{"compound": "In₇P₅As₂", "space_group": "R3m", "system": "biaxially strained by +1% in the (0001) plane", "method": "PBE+D3(BJ)", "mean atomic volume [Å³ per atom]": 27.0}
{"compound": "chromium(II) iodide", "space_group": "P2₁", "system": "uniaxial strain ε = -2% along [100]", "method": "LDA", "largest on-site spin moment [μ_B]": 3.872, "measured": "unstrained CrI2 (Cmc21): ordered moment 2.95 μB (for Cr, 8 K, time-of-flight neutron powder diffraction)"}
{"compound": "Cu₂ZnSiO₄", "space_group": "P3̄m1", "method": "SevenNet-l3i5 (machine-learned potential)", "mean atomic volume [Å³ per atom]": 10.9}
{"compound": "wurtzite SiGe", "method": "Tersoff (force field)", "mean atomic volume [Å³ per atom]": 21.3}